Calculated properties

Rh4Zn2SnSi in P4/mmm; SCAN+rVV10; density of states N(E) averaged over approximately E_F ± 0.4 eV: 0.308 states/eV per atom
Au₄PtNiCd₆ in I4/mmm, no. 139; r²SCAN; density of states N(E) averaged over approximately E_F ± 0.4 eV: 0.337 states/eV per atom; energy relative to the composition-weighted average of Cd₃PtAu₂ and Cd₃NiAu₂ in their P4/mmm forms: -0.706 meV/atom
BaGe₇P₁₂ in R-3, no. 148; HSE; lattice parameter a: 12.69 Å; c-axis lattice parameter: 9.342 Å [lab value: a = 12.631 Å (powder X-ray diffraction)]
AuZn2Ga in P4/mmm; LDA (remark: doubtful: it includes the strain energy of another functional's geometry); E_form: -0.11 eV per atom
MgLa2Zn3In4 in C222, Ag substituting for In (site 2 of 3), 1 in 12; r²SCAN; ΔE_sub: 0.42 eV
NiAs-type cobaltous sulfide (10-10) in P6₃/mmc, no. 194, 5.7-Å-thick slab; rev-vdW-DF2; density of states N(E) averaged over approximately E_F ± 0.2 eV: 1.081 states/eV per atom
Pd₄Zr₃Sb₄ in P1, no. 1, neutral Pd vacancy (VPd) (site 3 of 4), 33-atom supercell, referenced to the pure elements; HSE (remark: doubtful: it includes the strain energy of another functional's geometry); formation energy: 1.83 eV
InPt₇ in Fm-3m, no. 225, Sn replacing In (SnIn), substituted fraction x = 1/4; HSE12; density of states N(E) averaged over approximately E_F ± 0.4 eV: 0.721 states/eV per atom
ScZr2Co, (100) film, about 9 Å thick (on the ordered crystal's own axes), with Fe for the outermost Co; HSE; density of states N(E) averaged over approximately E_F ± 0.2 eV: 0.554 states/eV per atom; spin polarisation in the vicinity of the Fermi level: -11.00 %; max. atomic spin moment m_s: 2.516 μ_B
SnAl₅Sr₅ in P-6m2, no. 187; HSE (remark: doubtful); density of states N(E) averaged over approximately E_F ± 0.4 eV: 0.308 states/eV per atom
Cd₆S₅Se in P1, no. 1, As replacing S (AsS) (site 2 of 3), substituted fraction x = 1/15; r²SCAN; total magnetization of the cell: 1 μ_B; max. atomic spin moment m_s: 0.368 μ_B
V8Mo in I4/mmm; LDA; density of states N(E) averaged over approximately E_F ± 0.2 eV: 1.532 states/eV per atom
Ti₃Ta₂C₅ in Immm, no. 71; r²SCAN; density of states N(E) averaged over approximately E_F ± 0.2 eV: 0.270 states/eV per atom
Bi5As3Te6 in Pm; PET-OMat-S+D3(BJ) (machine-learned potential); E_form: -0.05 eV per atom
Ir₃Co₅Ti₈ in I4/mmm, no. 139; PET-OMat-S (machine-learned potential); VRH shear modulus G: 63.05 GPa; aggregate Young's modulus Y (VRH): 168.7 GPa; maximum phonon frequency at Γ (simulation cell): 330.7 1/cm; ν_H: 0.338; longitudinal acoustic velocity (polycrystalline average): 5.286 km s⁻¹; speed of sound (shear waves, polycrystal): 2.615 km s⁻¹
RhInF₆ in C2/m, no. 12, two-dimensional structure, 3 ML; HSE06+D3 (remark: doubtful); hole eff. mass (directional harmonic avg.): 4.892 m_0
In₄SbTe₃ in I4/mmm, no. 139; PET-OMAD-S (machine-learned potential); E_form: -0.23 eV per atom
AlSc₂Y₂N₅ in C2/m, no. 12; r²SCAN+rVV10; hole eff. mass (directional harmonic avg.): 0.416 m_0
PdBaSbO₆ in P312, no. 149; MACE-MPA-0 (machine-learned potential) (remark: without LO-TO splitting); highest Γ-point phonon frequency: 596 1/cm
MnCo2Sn in P4/mmm; MACE-MPA-0 (machine-learned potential); elastic constant C44: 118.3 GPa; ν_H: 0.302
AgPt₂Y₅ in I4/mcm, no. 140, neutral Pt vacancy (VPt), 32-atom supercell, referenced to the pure elements; HSE (remark: doubtful: it includes the strain energy of another functional's geometry); formation energy: 3.57 eV
indium monobismuthide in P4/nmm, no. 129, Mn replacing In (MnIn), substituted fraction x = 1/16; r²SCAN (remark: doubtful); ΔE_sub: 0.75 eV
Ni₅PdCo₂ in R3m, no. 160; GGA-PBEsol; magnetization M: 0.85 μB/atom
CuAg₃ in P4/nmm, no. 129, neutral Cu self-interstitial (Cuᵢ), 32-atom simulation cell, Cu-rich chemical potentials; SOGGA (remark: doubtful: it includes the strain energy of another functional's geometry); formation energy: 1.98 eV